## antiferrodistortive strontium titanate
DFT (PBEsol) results
single-crystal elastic constant C44: 81.18 GPa
Poisson's ratio (Hill): 0.271
longitudinal wave velocity of the polycrystalline aggregate: 7.784 km s⁻¹
S-wave velocity of the polycrystalline material: 4.365 km s⁻¹
Debye temperature (elastic): 636.1 K
experimental value: Debye temperature = 515 K (single crystal, calorimetric, relaxation calorimetry); SrTiO3 (perovskite, Pm-3m): Poisson's ratio = 0.226 (298 K, Hill average of single-crystal elastic constants, ultrasonic pulse), longitudinal speed of sound = 8.03 km/s (isotropic aggregate value), transverse speed of sound = 4.77 km/s (isotropic aggregate value)

## Ga3Al2AsSb4 (Cm), (010) surface, 8.6 Å film
DFT (PBEsol) results
VBM depth below vacuum: 4.8 eV